Simulation summary

DFT-PBE predicts that BaSrZr₂O₆ in #121 (remark: doubtful) has an average volume per atom of 14.6 Å³/atom.
EAM (force field) predicts that ZrTiCu₂ in #123 has an average volume per atom of 15.3 Å³/atom.
DFT (LDA) predicts that K₅Ba₂Sb₃ in #139 has an average volume per atom of 40.6 Å³/atom.
SevenNet-l3i5 (machine-learned potential) gives wurtzite GaN in P63mc an average volume per atom of 11.7 Å³/atom. In experiments on it, the volume is 11.52 Å³/atom (diffraction).
DFT-r2SCAN gives Cu3Au-type PdAu₃ an average volume per atom of 16.9 Å³/atom.
r²SCAN+D3(BJ)-ATM gives TiGePTe₂ in #160 an average volume per atom of 23.6 Å³/atom.
DFT-PBEsol predicts that CoNiSi₄ in #123 has an average volume per atom of 12.6 Å³/atom.
GFN1-xTB (tight binding) gives HfGeSi4N8 in P1 an average volume per atom of 11.3 Å³/atom.
PET-OMat-S (machine-learned potential) gives ThCr2Si2-type BaPd₂As₂ an average volume per atom of 21.6 Å³/atom.
PET-OMat-S+D3(BJ) (machine-learned potential) predicts that YScAlN₃ in #44 has an average volume per atom of 11.4 Å³/atom.
DFT-PBE predicts that Cu₂NiSn in #40 has an average volume per atom of 14.0 Å³/atom. In experiments on Cu2NiSn (Fm-3m), the volume is 13.26 Å³/atom (diffraction).
DFT-PBEsol gives Hf₃P₂S₃ in #189 an average volume per atom of 18.7 Å³/atom.
PBE+D3(BJ) predicts that TaVSe₅ in #6 has an average volume per atom of 27.5 Å³/atom.
DFT-PBEsol gives Ta₃Nb₃W₂ in #47 an average volume per atom of 17.0 Å³/atom.
DFT-PBE gives Ag2Nb2N3F3 in C2 an average volume per atom of 13.6 Å³/atom.
MACE-MPA-0 (machine-learned potential) predicts that BaCaTiNbO₆ in #47 has an average volume per atom of 13.1 Å³/atom.
DFT-PBEsol gives Sr₄Al₆O₁₃ in #217 an average volume per atom of 16.2 Å³/atom.
DFT-PBEsol predicts that GaAlO₃ in #161 has an average volume per atom of 9.1 Å³/atom.
PET-MAD-S 1.6 (machine-learned potential) gives In5P3As2 in Cm an average volume per atom of 26.8 Å³/atom.
DFT-PBEsol gives SnMoO₅ in #26 an average volume per atom of 16.2 Å³/atom.
Stillinger-Weber (force field) gives HgZnSSe in #156 an average volume per atom of 23.8 Å³/atom.
DFT-PBEsol gives TiSn₃S₄TeSe₃ in #8 an average volume per atom of 24.6 Å³/atom.
SevenNet-l3i5 (machine-learned potential) predicts that IrFe₂Ni in #123 has an average volume per atom of 12.5 Å³/atom.
DFT-PBEsol predicts that ZrTiN2 in Pmmn has an average volume per atom of 10.6 Å³/atom.
DFT (LDA) predicts that B1 AlN has an average volume per atom of 8.0 Å³/atom. Experimentally, AlN (P63mc) has a volume of 10.43 Å³/atom (diffraction).
DFT-PBEsol predicts that In₄Ga₂P₃Sb₃ in #5 has an average volume per atom of 27.6 Å³/atom.
DFT-PBEsol gives In3GaAl2As6 in Pm an average volume per atom of 25.4 Å³/atom.
DFT-PBEsol gives PdPb2 in I4/mcm an average volume per atom of 22.9 Å³/atom. As measured, it has a volume of 22.95 Å³/atom (diffraction).
DFT-PBEsol predicts that CdZn₄Se₅ in #8 has an average volume per atom of 23.4 Å³/atom.
DFT-PBEsol predicts that L10 PtFe in #123 has an average volume per atom of 13.5 Å³/atom. Experiment gives it a volume of 13.80 Å³/atom (diffraction).
DFT-PBE gives PbSiGe₂ in #160 an average volume per atom of 27.3 Å³/atom.
SevenNet-0+D3(BJ) (machine-learned potential) predicts that Sn₂GeSe₆ in #162 has an average volume per atom of 25.3 Å³/atom.